- wolframite-type magnesium molybdate (P2/c), P_O defect (next to 1 Mg and 2 Mo), 12.5% P doping: BLYP calculated largest energy gap near the Fermi level 0.920 eV, calculated energy of the lowest unoccupied state relative to the highest occupied state 0.000 eV; vs measured: MgMoO4 (C2/m): optical gap 4.97 eV (the energy at which the edge's Urbach tails converge, from 100 to 500 K, by optical absorption, on a single crystal)
- Al2SSe2 (I4_1md), As_S defect, 1 of 6 replaced: HSE12 calculated largest energy gap near the Fermi level 2.071 eV, calculated energy of the lowest unoccupied state relative to the highest occupied state 2.071 eV, total magnetization of the cell 1 Bohr magnetons, max. atomic spin moment ms 0.433 Bohr magnetons
- β-zinc diphosphide (P2_1/c), Bi_Zn defect (site 1 of 2), 1 of 16 replaced: BLYP calculated largest energy gap near the Fermi level 0.320 eV, calculated energy of the lowest unoccupied state relative to the highest occupied state 0.000 eV; vs measured: undoped ZnP2 (P21/c): band gap 1.6 eV (a direct gap, at an unstated temperature, from exciton absorption spectra)
- Cs2NaIrCl6 (P-3m1): r2SCAN-L calculated largest energy gap near the Fermi level 2.313 eV, calculated energy of the lowest unoccupied state relative to the highest occupied state 2.313 eV
- delafossite CuAlO2 (R-3m), W substituting for Cu, 1 in 16: HSE06 (remark: doubtful) calculated largest energy gap near the Fermi level 1.417 eV
- NaCl-type strontium oxide, Se_O defect, 1 of 16 replaced: r2SCAN calculated largest energy gap near the Fermi level 3.491 eV, calculated energy of the lowest unoccupied state relative to the highest occupied state 3.491 eV; vs measured: undoped SrO (Fm-3m): band gap 5.77 eV